## wurtzite boron phosphide (P6_3mc), +1% strain applied along the [0001] axis
DFT-PBEsol results
volume: 11.6 Å³ per atom
experimental value: unstrained BP (F-43m): volume 11.68 Å³/atom (diffraction)

## AuIr (Pm-3m)
DFT-r2SCAN results
volume: 16.0 Å³ per atom